DFT results

According to hybrid DFT (HSE06), alpha-lead(II) oxide has a calculated smallest direct gap of 3.186 eV. In the lab, it shows a smallest direct gap of 2.84 eV (300 K, optical absorption).

According to PET-OMat-S (machine-learned potential), monoclinic Ga4N2PAs (space group Pm) ((010) plane strained biaxially by +2.4%) has an energy relative to the unstrained cell of 10.12 meV/atom and a mean in-plane stress, positive in tension of 3.845 GPa.

According to SevenNet-0 (machine-learned potential), hexagonal Zr3Co3GeSi2 (space group P-62m) has an elastic constant C44 of 74.84 GPa, a Poisson's ratio (Hill average) of 0.344, a longitudinal speed of sound in a polycrystal of 5.689 km/s, a transverse speed of sound in a polycrystal of 2.771 km/s and an elastic Debye temperature of 374.2 K.

At the SevenNet-0 (machine-learned potential) level, rhombohedral BaTiO2 (space group R3m) shows a shear modulus (Hill average) of 15.65 GPa, a Young's modulus (Hill average) of 43.61 GPa, an elastic constant C11 of 77.06 GPa, an elastic constant C12 of 55.55 GPa, an elastic constant C13 of 55.04 GPa and an elastic constant C33 of 153.1 GPa.

At the EAM (force field) level, cubic CuZr (space group Pm-3m) (ε = +1% along [110], all other strain components zero) shows an energy relative to the unstrained cell of 1.073 meV/atom and a uniaxial stress, positive in tension of 2.023 GPa.

At the PET-MAD-S 1.6 (machine-learned potential) level, monoclinic Sn2GeSi5 (space group Cm) shows an energy of formation of 0.13 eV per atom.

According to DFT-PBE, cotunnite (lead chloride) ((010) plane strained biaxially by +1.5%) has an energy relative to the unstrained cell of 0.933 meV/atom and a mean in-plane stress, positive in tension of 0.339 GPa.

According to rev-vdW-DF2, orthorhombic SnPbSe2 (space group Pmn2_1) has a volume of 28.3 Å³ per atom.

At the DFT (r2SCAN) level, Sr2ZrTiO6 (space group I4/m) shows an energy of formation of -3.52 eV per atom.

According to PET-OMat-S (machine-learned potential), beta-Zr (space group Im-3m) has a volume of 22.8 Å³ per atom. Experiment gives Zr (Im-3m) a volume of 23.72 Å³/atom (diffraction).

According to WC, CoNi3Si8 (space group P4/mmm) has a density of states within about 0.4 eV of the Fermi level of 0.215 states/eV per atom.

According to MACE-MPA-0 (machine-learned potential), monoclinic LiCrS2 (space group C2/m) (-0.5% axial strain in the [001] direction) has an energy relative to the unstrained cell of 0.126 meV/atom and a uniaxial stress, positive in tension of -0.505 GPa.

According to HSE06@PBE, rhombohedral PbSnO3 (lead metastannate) (space group R32) has a calculated smallest direct gap of 2.562 eV. Experimentally, PbSnO3 (Fd-3m) has a band gap of 2.8 eV (powder, UV-vis diffuse reflectance).

According to DFT-PBE, orthorhombic TiGeSi (space group Fdd2) (+0.5% axial strain in the [010] direction) has a calculated band gap of 0.00 eV.

At the DFT-PBEsol level, tetragonal InLiO (space group P4/mmm) (remark: doubtful) shows a density of states within about 0.2 eV of the Fermi level of 0.151 states/eV per atom.

According to vdW-DF-cx, 4H-Ag (space group P63/mmc) (+1.2% biaxial strain in the (0001) plane) has a density of states within about 0.2 eV of the Fermi level of 0.270 states/eV per atom, a mean Fermi velocity of 13.80 10⁵ m/s and a mean in-plane stress, positive in tension of 2.267 GPa.